First-principles data

According to MACE-MPA-0 (machine-learned potential), a sheet of BiSbSe₂Te (+2% biaxial strain in its plane) (remark: without LO-TO splitting) has an ω_max(Γ) of 189 cm⁻¹. According to DFT (r2SCAN), CdZnSe₂ (P3m1, #156) (at 2 GPa) (remark: without LO-TO splitting) has an ω_max(Γ) of 220 cm⁻¹. According to DFT-PBEsol, CdZnSSe (P3m1, #156) (at 4 GPa) (remark: without LO-TO splitting) has an ω_max(Γ) of 303 cm⁻¹. According to PBE+D3(BJ), Ga₄SeS₃ (P3m1, #156) (remark: without LO-TO splitting) has an ω_max(Γ) of 350 cm⁻¹. According to DFT-PBEsol, Th₂Ag (I4/mcm, #140) (on the lattice of Th2Cu) (remark: without LO-TO splitting) has an ω_max(Γ) of 185 cm⁻¹. At the DFT-PBEsol level, InGaN₂ (P-4m2, #115) (+4.5% uniaxial strain along [001], other dimensions held) (remark: without LO-TO splitting) shows an ω_max(Γ) of 583 cm⁻¹. According to DFT-PBE, rock-salt HfN (Fm-3m, #225) (-1.6% biaxial strain in the (001) plane) (remark: without LO-TO splitting) has an ω_max(Γ) of 534 cm⁻¹. According to DFT (LDA), CdZnO₂ (P3m1, #156) (+2.25% biaxial strain in the (0001) plane, other dimensions held) (remark: without LO-TO splitting) has an ω_max(Γ) of 541 cm⁻¹. At the DFT-PBE level, SnGe (Pmma) (+2.25% shear strain between [100] and [010]) (remark: without LO-TO splitting) shows an ω_max(Γ) of 219 cm⁻¹. At the DFT-PBEsol level, In2GaPAs2 (Imm2) (remark: without LO-TO splitting) shows an ω_max(Γ) of 319 cm⁻¹. According to PET-OMat-S (machine-learned potential), LaSb2FeO6 (R3) (remark: doubtful: it relaxed to a cell whose proportions differ from the given one's by over 8%; without LO-TO splitting) has an ω_max(Γ) of 689 cm⁻¹. According to DFT-PBEsol, Ga₂AlP₃ (P3m1, #156) (remark: without LO-TO splitting) has an ω_max(Γ) of 440 cm⁻¹. According to DFT-PBEsol, Ge3Si (R3m) (+1.2% biaxial strain in the (11-20) plane) (remark: without LO-TO splitting) has an ω_max(Γ) of 389 cm⁻¹. At the DFT-PBEsol level, orthorhombic NaBF₄ (+1.2% shear strain between [010] and [001]) (remark: without LO-TO splitting) shows an ω_max(Γ) of 1086 cm⁻¹. According to rVV10, gamma-GaSe (R3m, #160) (remark: without LO-TO splitting) has an ω_max(Γ) of 287 cm⁻¹. As measured, it has a highest zone-centre phonon of 307.4 cm⁻¹ (γ, single crystal, 298 K, A1 mode, Raman scattering). At the PET-MAD-S 1.6 (machine-learned potential) level, AlSb (F-43m) (remark: without LO-TO splitting) shows an ω_max(Γ) of 305 cm⁻¹. Experimentally, it has a highest zone-centre phonon of 319 cm⁻¹ (infrared reststrahlen reflectivity).